sodium niobium oxide (NaNbO3) (space group Amm2, #38) / LAK / calculated minimum direct band gap: 3.527 eV; vs experimental value: NaNbO3 (Pbcm): smallest direct gap 4.45 eV (295 K, spectroscopic ellipsometry)
titanium tantalum oxide (TiTaO4) (space group Pnc2, #30) / hybrid DFT (HSE06) / largest local spin magnetic moment μ_spin: 0.666 μB
cubic perovskite PbSnO3, -1% axial strain in the [001] direction / DFT-PBEsol / mass per unit volume: 9.218 g cm⁻³ / avg. NN distance rNN: 2.198 angstrom / shortest center-to-vertex distance in the Sn coordination polyhedron: 2.017 angstrom / longest Sn bond length in the first coordination shell: 2.043 angstrom / avg. transverse strain εT: 0.261 %; vs experimental value: unstrained PbSnO3 (phase not stated): density 8.1 g/cm³
MgCdZnO3 (space group P21), +1.5% biaxial strain in the (001) plane / DFT-PBEsol (remark: doubtful: it relaxed to a cell whose proportions differ from the given one's by over 8%) / hole effective mass mh* harmonically averaged over directions: 0.650 m_e / E(ε) − E(0): 1.972 meV per atom / mean biaxial stress (tension positive): 1.493 GPa
manganese cobalt nickel germanide (MnCoNiGe) (space group F-43m, #216) / DFT-PBE / magnetization M: 1.2 μB per atom; vs experimental value: MnCoNiGe (alloy, Fm-3m): saturation moment per atom 1.025 μB (5 K, magnetisation isotherm to 50 kOe)
Mg-Nd compound MgNd (space group P4/mmm, #123), (001)-plane biaxial strain: +2%, cell clamped out of plane / DFT-PBEsol / magnetization M: 0.0 μB per atom
Y6ScInN8 (space group R-3m) / optB88-vdW / calculated energy gap: 0.5 eV
vanadium niobium oxide (VNbO4) (space group P21/c, #14), moments aligned ferromagnetically / PW91 / magnetization M: 0.3 μB per atom
Ge2SbScSe5, nanosheet, +1% equibiaxial in-plane strain / DFT-PBEsol (remark: doubtful) / hole effective mass mh* harmonically averaged over directions: 0.281 m_e
PtNiGe2 (space group Pmn21), +1% biaxial strain in the (001) plane / r2SCAN+rVV10 / electronic DOS in a window of about ±0.2 eV centered on the Fermi energy: 0.300 states/eV per atom
1T-SnSe2 (space group P-3m1) / GW (G0W0@PBE) / calculated energy gap: 0.7 eV; vs experimental value: band gap 1.02 eV
tin zinc hafnium oxide (SnZn3Hf4O12) (space group Im-3, #204), +1.6% axial strain in the [110] direction / DFT-PBEsol / E(ε) − E(0): 1.819 meV per atom / uniaxial stress (+ tensile, − compressive): 3.282 GPa